First-principles data

| Compound | Symmetry | Theory | Remark | Result | measured |
|---|---|---|---|---|---|
| Mg2SnSiP4 | I-4 | PET-OMAD-S (machine-learned potential) | - | formation energy -0.35 eV/atom | - |
| Ga2SiTe | I-42d | DFT (PBEsol) | - | volume 25.5 Å³/atom | - |
| ScNaS2 | R-3m | DFT (PBEsol) | - | calculated band gap 1.27 eV | - |
| Ti3Mo2Ni | P4/mmm | r2SCAN meta-GGA | - | resistivity at 300 K 35.9 μΩ cm | - |
| Al4Te3S | Cm | r2SCAN+D3(BJ) | - | formation energy -0.54 eV/atom | - |
| SnSi5 | I-4m2 | MS2 | - | electron effective mass 0.29 m_e | - |
| CsScCdCl6 | P312 | GAM | - | electron effective mass 2.38 m_e | - |
| La2Cu3Ge | Pmm2 | DFT (PBEsol) | - | resistivity at 300 K 56.9 μΩ cm | - |
| kesterite Cu2ZnSnSe4 | - | DFT (PBEsol) | without LO-TO splitting | highest zone-center phonon 222 cm-1 | highest zone-centre phonon 236 cm⁻¹ (powder, Raman) |
| SnPb2S2I2 | C2/m | r2SCAN meta-GGA | doubtful | mean electronic relative permittivity 8.506; long-wavelength refractive index (mean over directions) 2.917 | - |
| CaZrIr2Al | I-4m2 | HSE12s | - | lowest optical phonon at the zone centre (negative if imaginary) 106.9 cm⁻¹ | - |
| NiGaO3 | P6_3/mmc | CHGNet 0.3.0 (machine-learned potential) | - | lowest optical phonon at the zone centre (negative if imaginary) -72.05 cm⁻¹ | - |